Simulation summary

| compound | symmetry | method | mean atomic volume [Å³/atom] | observed |
|---|---|---|---|---|
| Dy₂O₂Te | P3̄m1 | PBE | 19.2 | Dy2O2Te (I4/mmm): volume = 19.09 Å³/atom (diffraction) |
| Sr₂Ta₂O₇ | Cmcm | r²SCAN | 14.0 | Sr2Ta2O7 (Cmc21): volume = 13.84 Å³/atom (diffraction) |
| MgCo₂Ga₅ | Pnnm | PBE | 16.1 | - |
| LiMgCo₄ | F4̄3m | r²SCAN | 12.9 | - |